Simulation summary

cobalt tin selenide (Co$_{2}$SnSe$_{4}$) (Pmn2$_{1}$)
functional: a study of an altermagnet's splitting in HSE06 (with r2SCAN's k-mesh correction)
mean altermagnetic splitting in HSE06: 0.039 eV

copper niobium sulfide (CuNbS$_{3}$) (Pnma)
functional: r²SCAN
net moment: 0.00 μB/atom

VTa$_{4}$Ge$_{3}$B (Cmcm)
functional: GGA-PBE
energy of formation: -0.41 eV/atom

LiCuVO$_{4}$ (lithium copper vanadate) (Imma), ion: Li, by: vacancy
functional: the learned potential PET-OMat (on structures that it relaxed and DFT didn't)
migration barrier for Li by vacancies, by a learned potential: 0.38 eV
migration barrier for Li by vacancies in all three directions, by a learned potential: 2.97 eV

Mn5Si3 (P63/mcm)
functional: GGA-PBE
net moment: 0.00 μB/atom

YHfSe2F3 (Imm2)
functional: r²SCAN
calculated band gap: 2.94 eV

Ni$_{4}$Co$_{9}$La$_{2}$Ca$_{4}$Sb (I4/mcm)
functional: r²SCAN
density: 5.92 g/cm³
energy above competing phases: 52 meV/atom
cohesive energy: 4.18 eV/atom
states at Fermi level: 0.68 per eV per atom

omeiite (OsAs$_{2}$)
functional: r²SCAN
volume: 17.1 Å³/atom
expt.: volume = 16.66 Å³/atom (298 K, diffraction)

rubidium aluminum oxide (Rb$_{3}$AlO$_{3}$) (C2/m)
functional: HSE
calculated least direct gap: 4.41 eV

Ni3Ge (I4/mmm)
functional: r²SCAN
density: 9.32 g/cm³
energy above competing phases: 48 meV/atom
cohesive energy: 4.66 eV/atom
states at Fermi level: 1.06 per eV per atom

2H-barium manganite (P6$_{3}$/mmc)
functional: r²SCAN
density: 5.88 g/cm³
energy above competing phases: -30 meV/atom
cohesive energy: 5.38 eV/atom
expt.: BaMnO3 (β, hexagonal, P63/mmc): density = 6.07 g/cm³ (pycnometry)

anti-Ruddlesden-Popper Na$_{4}$OI$_{2}$
functional: HSE
net moment: 0.00 μB/atom

zinc blende cadmium sulphide
functional: r²SCAN
electronic permittivity by r2SCAN: 5.50
expt.: electronic permittivity = 5.27 (zincblende)

(100) intermetallic La$_{3}$Tl surface (Pm$\bar{3}$m)
functional: r²SCAN
surface energy: 0.77 J/m2

Cs₂RbInCl₆ (No. 225)
functional: HSE
calculated band gap: 5.29 eV

Cs3Fe2F9 (P63/mmc)
functional: HSE
narrowing of the HSE06 gap on aligning the spins: 0.03 eV
HSE06 gap with parallel spins: 5.13 eV

KTlO2 (R-3m)
functional: r²SCAN
density: 7.28 g/cm³
energy above competing phases: -131 meV/atom
cohesive energy: 3.34 eV/atom

SiO$_{2}$ (silicon dioxide) (Ama2)
functional: GGA-PBE
net moment: 0.00 μB/atom

Ni2MnTeO6 (R3)
functional: r²SCAN
largest atomic moment: 4.09 μB
magnetisation: 0.00 T
lead of parallel spins over the best other order: -36 meV per magnetic atom

Cs$_{3}$NiO$_{6}$ (P$\bar{1}$)
functional: r2SCAN+U
density: 3.80 g/cm³
energy above competing phases: 44 meV/atom

rubidium tungsten oxide (RbW$_{2}$O$_{6}$) (Fd$\bar{3}$m)
functional: r²SCAN
mean voltage with Li down to 0.05 V: 1.20 V
capacity for Li down to 0.05 V: 586 mAh/g
change of volume with Li down to 0.05 V: 97 %

Na$_{2}$LiScO$_{2}$N$_{6}$ (C2/m), compare: mixture
functional: RPBE
volume in RPBE: 12.67 Å³ per atom
formation energy in RPBE: -0.843 eV per atom

S$_{2}$O$_{3}$Cl$_{4}$ (P$\bar{1}$), spin polarisation off
functional: r2SCAN+D4
density: 2.10 g/cm³

manganese rhodium hydride (MnRhH$_{3}$) (R$\bar{3}$c)
functional: r²SCAN
volume: 8.0 Å³/atom